Computed values

r²SCAN run on Co11CuO16 (P2/m) finished: largest on-site spin moment = 2.620 Bohr magnetons
r²SCAN run on AsBGaN (P3m1) finished: mean atomic volume = 13 Å^3/atom
HSE06@PBE run on 8H-SZn (P6_3mc), at 2 gigapascals finished: calculated E_gap = 3.6 eV [measured: SZn (8H, P63mc) at ambient pressure: band gap = 3.83 eV]
TASK run on tausonite (O3SrTi), using the CaTiO3 cell parameters finished: calculated minimum vertical band gap = 3.063 eV [measured: unstrained O3SrTi (cubic perovskite, Pm-3m): smallest direct gap = 3.75 eV]
HSE06@PBE run on AlAs2In3P2 (Pmm2), -3% biaxial strain parallel to (001) finished: calculated minimum vertical band gap = 1.055 eV
GGA-PBE run on O3SnZn (R3c) (remark: without LO-TO splitting) finished: highest optical phonon frequency at Γ = 641 1/cm
GGA-PBE run on Ge2HfN4Zr (Pmm2) finished: calculated E_gap = 0.0 eV
GGA-PBE run on Al2InN3 (Immm), using the Sc2InN3 cell parameters finished: calculated minimum vertical band gap = 0.989 eV
DFT-LDA run on AuCoInZr (P4mm) finished: calculated E_gap = 0.0 eV
r²SCAN run on GeO4Si (P-6m2) finished: me* = 0.54 m_0
GGA-PBEsol run on NbO4V (Cmmm), +2% biaxial strain parallel to (010) finished: magnetization M = 0.3 μB/atom
GGA-PBE run on hcp Li (P63/mmc) finished: mean atomic volume = 20 Å^3/atom [measured: volume = 21.34 Å³/atom (78 K, diffraction)]
GGA-PBE run on GeO8Si2Sn (P1) finished: maximum first-shell bond length around tin = 1.977 Å
GGA-PBE run on Ca3Ni2Ga7 (R-3m) finished: cell parameter a = 5.521 Å, unit-cell edge length c = 25.43 Å
r²SCAN run on GeSi7 (Pm), -1.2% uniaxial strain along [001] finished: frequency of the lowest Γ-point optical mode (negative values denote imaginary frequencies) = 90.59 1/cm
PET-OMAD-S (machine-learned potential) run on Ag3AsP2Zn3 (P-6) finished: mean atomic volume = 17 Å^3/atom